Task: estimate the r²SCAN result for the (010) surface plane of Zr<sub>3</sub>CuO (space group Cmcm, #63).
Answer: vacuum work function 3.63 eV

Q: What does r²SCAN give for the neutral V<sub>Te</sub> defect in GeSiTe<sub>3</sub> (space group P-31m, #162) (in the tellurium-rich limit)?
A: The formation energy E<sub>f</sub> is 1.18 eV.

Q: What does r²SCAN give for the (10-11) surface plane of Zr<sub>6</sub>CO (space group R32, #155)?
A: The surface energy per unit area is 1.95 J m⁻².

Task: estimate the r²SCAN result for the (11-20) surface plane of Zr<sub>3</sub>O (space group P6<sub>3</sub>22, #182).
Answer: vacuum work function 3.56 eV

Task: estimate the r2SCAN+rVV10 result for HfBeBi (space group Cmcm).
Answer: atomic volume 20.8 Å3/atom

Task: estimate the r²SCAN result for GdMn2Ge2 (space group I4/mmm) (remark: the magnetic order is undecided).
Answer: largest site-resolved magnetic moment 7.16 μ_B, saturation magnetisation μ_0M_s 0.00 T, absolute value of the spin polarization at E<sub>F</sub> 0.00 % and lowest energy among non-FM spin configurations, referenced to FM -51 meV per magnetic atom
When it is measured, the ordered moment is 7 μB (polycrystal, for Gd, 5 K, hot-neutron powder diffraction) and the saturation moment per atom is 0.62 μB (tetragonal ThCr2Si2-type, 5 K, vibrating sample magnetometry).

Q: What does the study of a defect (r2SCAN, against HSE06's band edges, with one trapped carrier's self-interaction removed) give for As on Se's site in MgZnSeS (space group P3m1)?
A: The E<sub>f</sub>(defect) at E<sub>F</sub> = (E<sub>V</sub> + E<sub>C</sub>)/2 for the most favorable chemical potentials is 0.77 eV.

Task: estimate the r²SCAN result for HfFe<sub>31</sub>Pd<sub>32</sub> (space group I4/mmm, #139).
Answer: atomic volume 13.8 Å3/atom

Task: estimate the r2SCAN+rVV10 result for the (11-20) surface of HgGa4Sb4Te (space group R3m).
Answer: surface energy per unit area 0.57 J m⁻²

Task: estimate the r²SCAN result for WRuP (space group Pnma, #62).
Answer: atomic volume 13.4 Å3/atom

Q: What does r²SCAN give for the (0001) surface plane of Zr<sub>2</sub>InN MAX phase (slab: large)?
A: The adsorption energy E<sub>ads</sub> of F at the r2SCAN level is -3.101 eV.

Q: What does GGA-PBEsol give for Hf<sub>11</sub>N<sub>12</sub> (space group P-1, #2)?
A: The crystal density is 13.08 g/cm^3, the formation energy with respect to competing phases is -6 meV atom⁻¹ and the DOS at the Fermi level is 0.22 per eV per atom.

Task: estimate the r2SCAN+rVV10 result for Ta<sub>2</sub>Pt<sub>3</sub>S<sub>8</sub> (space group Pbam, #55).
Answer: ΔH<sub>f</sub> -0.86 eV/atom

Task: estimate the r²SCAN result for Mg<sub>15</sub>HgB<sub>144</sub>N<sub>16</sub> (space group R3m, #160).
Answer: ΔH<sub>f</sub> -0.41 eV/atom

Task: estimate the r²SCAN result for the neutral V<sub>In</sub> defect in NaInSn<sub>2</sub> (space group P2<sub>1</sub>2<sub>1</sub>2<sub>1</sub>, #19) (in the indium-rich limit).
Answer: formation energy E<sub>f</sub> 2.35 eV

Q: What does r²SCAN give for Li3TcN3 (space group P21/c)?
A: The net spin moment is 0.00 μB/atom.

Task: estimate the r2SCAN+rVV10 result for CrTeBr (space group Pmmn, #59).
Answer: interlayer slip barrier per unit area 6.23 meV/Å²

Task: estimate the r²SCAN result for NaCaBN<sub>2</sub> (space group Pnma, #62).
Answer: calculated band gap 2.32 eV

Q: What does r2SCAN+D4 give for WNCl<sub>3</sub> (space group P-1, #2)?
A: The vacuum level difference across the freestanding monolayer is 0.00 eV.

Task: estimate the GGA-PBEsol result for Nb<sub>14</sub>S<sub>5</sub> (space group Pnma, #62).
Answer: K<sub>0</sub> 205 GPa

Q: What does r2SCANh give for Ba<sub>8</sub>Sr<sub>7</sub>CaTi<sub>16</sub>O<sub>48</sub> (space group I4mm, #107)?
A: The atomic volume is 12.3 Å3/atom.

Task: estimate the r²SCAN result for the (10-13) surface plane of CaAcIn (space group P6<sub>3</sub>/mmc, #194).
Answer: vacuum work function 2.97 eV

Q: What does r²SCAN give for Hf<sub>2</sub>GaC (space group P6<sub>3</sub>/mmc, #194)?
A: The surface energy γ of the lowest-energy face in its most stable termination at the carbon-rich limit is 1.76 J m⁻² and the Φ (lowest-energy face, lowest-energy termination, C-rich limit) is 4.46 eV.

Task: estimate the RPBE result for the (110) surface of Cr3MnGa2 (space group P4mm).
Answer: DFT (RPBE) adsorption energy for C* 2.00 eV